Ba$_{4}$Ga$_{5}$AlO$_{12}$Te (I$\bar{4}$) by DFT-HSE06 => calculated minimum direct band gap 3.07 eV, calculated electronic band gap E$_{g}$ with SOC included 2.86 eV
YZrTaO$_{6}$ (P312) by PBE0 => calculated minimum direct band gap 6.51 eV, D$_{calc}$ 6.38 g/cm³
defect chalcopyrite HgAl$_{2}$Te$_{4}$ by r2SCAN+rVV10 => calculated minimum direct band gap 1.54 eV
AgCuCdSiTe4 (I-4) by DFT-HSE06 => calculated minimum direct band gap 1.17 eV
SrCuBS$_{4}$ (I$\bar{4}$) by DFT-HSE06 => calculated minimum direct band gap 1.01 eV
Rb$_{3}$Ag$_{2}$GaS$_{4}$ (P2$_{1}$/c) by DFT-HSE06 => calculated minimum direct band gap 3.07 eV
chalcopyrite BeSiAs$_{2}$ (I$\bar{4}$2d) by DFT-HSE06 => calculated minimum direct band gap 1.65 eV, D$_{calc}$ 4.12 g/cm³, ΔE vs. competing phases -111 meV atom⁻¹
Cu$_{2}$Mg$_{2}$Hg$_{3}$CdGa$_{2}$Te$_{10}$ (C2) by DFT-HSE06 => calculated minimum direct band gap 1.17 eV
NaMgBr$_{2}$Cl (Pnma) by DFT-r2SCAN => calculated minimum direct band gap 4.79 eV
TlBiO$_{3}$ (R3c) by DFT-HSE06 => calculated minimum direct band gap 2.85 eV, calculated electronic band gap E$_{g}$ with SOC included 2.73 eV, D$_{calc}$ 9.75 g/cm³, ΔE vs. competing phases 36 meV atom⁻¹
Mg$_{3}$ZnSi$_{3}$As$_{6}$Se (R3) by r2SCANh => calculated minimum direct band gap 2.51 eV, calculated electronic band gap E$_{g}$ with SOC included 2.41 eV, D$_{calc}$ 3.85 g/cm³, ΔE vs. competing phases 31 meV atom⁻¹
PbSnS$_{2}$ (P2$_{1}$/c) by DFT-HSE06 => calculated minimum direct band gap 1.60 eV
ordered Sn$_{0.8}$Si$_{0.2}$Te (R3m) by DFT-HSE06 => calculated minimum direct band gap 0.41 eV
rhombohedral Sb2Se3 (R-3m) by r2SCAN+rVV10 => calculated minimum direct band gap 0.15 eV [measured: Sb2Se3 (phase not stated): smallest direct gap = 1.17 eV (polycrystal, stoichiometric)]
cubic antiperovskite K$_{3}$OI by DFT-HSE06 => calculated minimum direct band gap 2.30 eV
Hf(CN$_{2}$)F$_{2}$ (P4/mmm) by r2SCANh => calculated minimum direct band gap 3.61 eV, calculated electronic band gap E$_{g}$ with SOC included 3.49 eV, D$_{calc}$ 3.84 g/cm³, ΔE vs. competing phases 121 meV atom⁻¹
Cu$_{3}$AgP$_{8}$ (P2$_{1}$) by DFT-HSE06 => calculated minimum direct band gap 1.55 eV
SiC$_{3}$ (F$\bar{4}$3m) by DFT-HSE06 => calculated minimum direct band gap 1.85 eV
As$_{2}$Te$_{2}$Se (P2$_{1}$/c) by DFT-HSE06 => calculated minimum direct band gap 1.42 eV
Cs6Cd6Te11 (Pbam) by DFT-HSE06 => calculated minimum direct band gap 1.97 eV, calculated electronic band gap E$_{g}$ with SOC included 1.87 eV
SnO2 (Pbcn) by DFT-HSE06 => calculated minimum direct band gap 3.08 eV, D$_{calc}$ 6.99 g/cm³, ΔE vs. competing phases 12 meV atom⁻¹ [measured: SnO2 (P42/mnm): band gap = 3.6 eV (300 K, optical); SnO2 (cassiterite, P42/mnm): density = 6.95 g/cm³ (single crystal)]
CdGeTe$_{2}$ (R3m) by DFT-HSE06 => calculated minimum direct band gap 0.45 eV, calculated electronic band gap E$_{g}$ with SOC included 0.00 eV
YAgO$_{2}$ (R$\bar{3}$m) by r2SCANh => calculated minimum direct band gap 4.24 eV, calculated electronic band gap E$_{g}$ with SOC included 3.62 eV, D$_{calc}$ 5.78 g/cm³, ΔE vs. competing phases -10 meV atom⁻¹
Y$_{3}$ZrO$_{6}$ (R$\bar{3}$) by DFT-HSE06 => calculated minimum direct band gap 1.08 eV
ordered W$_{0.5}$Mo$_{0.5}$Te$_{2}$ (Pmma) by DFT-HSE06 => calculated minimum direct band gap 1.33 eV
Ba$_{3}$Bi$_{2}$O$_{6}$ (I4/mmm) by DFT-HSE06 => calculated minimum direct band gap 1.67 eV
TlCuS (P4/nmm) by DFT-HSE06 => calculated minimum direct band gap 1.54 eV
Hg2WO4 (C2/c) by r2SCANh => calculated minimum direct band gap 2.96 eV, calculated electronic band gap E$_{g}$ with SOC included 2.81 eV, D$_{calc}$ 9.44 g/cm³, ΔE vs. competing phases -35 meV atom⁻¹
RbNbSe$_{2}$ (P6$_{3}$/mmc) by DFT-HSE06 => calculated minimum direct band gap 1.37 eV
CuTa$_{2}$O$_{6}$ (P2$_{1}$/c) by r2SCAN+U => calculated minimum direct band gap 2.02 eV
Bi$_{2}$SnS$_{4}$ (R$\bar{3}$m) by HSE06+D3 => calculated minimum direct band gap 0.96 eV, D$_{calc}$ 6.45 g/cm³, ΔE vs. competing phases 61 meV atom⁻¹
BaSiI (Pmm2) by DFT-r2SCAN => calculated minimum direct band gap 0.97 eV